First-principles data

optB86b-vdW predicts that GaTlS₂ [I4/mcm] has an average volume per atom of 23.6 Å3/atom.

HSE06 predicts that MgLiNaSe₂ [P3m1] has an average volume per atom of 22.4 Å3/atom.

r2SCAN predicts that Ru₂PaCa [Fm3̄m] has an average volume per atom of 19.2 Å3/atom.

r2SCAN+rVV10 predicts that ordered Cs₀.₂₅K₀.₇₅Se [C2] has an average volume per atom of 35.6 Å3/atom.

r2SCAN gives Ac₄As₄O₁₃ [P1] an average volume per atom of 16.0 Å3/atom.

r2SCAN predicts that Zn₂Pr₄P₂O₅ [R3̄m] has an average volume per atom of 17.3 Å3/atom.

r2SCAN predicts that LiAlSiO4 [Imma] has an average volume per atom of 8.6 Å3/atom. Measurements on LiAlSiO4 (Pna21) find a volume of 11.54 Å³/atom (diffraction).

r2SCAN+rVV10 predicts that ReTaO₆ [Cm] has an average volume per atom of 13.6 Å3/atom.

r2SCAN gives NiAs-type VP an average volume per atom of 14.0 Å3/atom. Measurements on VP (P63/mmc) find a volume of 13.62 Å³/atom (diffraction).

r2SCAN gives Al₂Ir₂Sr [I4/mmm] (ISPIN = 1) an average volume per atom of 19.0 Å3/atom.

r2SCAN gives YLiNa₂H₆ [P2₁/c] an average volume per atom of 13.3 Å3/atom.

r2SCAN predicts that VTiN₂ [P6₃/mmc] has an average volume per atom of 9.1 Å3/atom.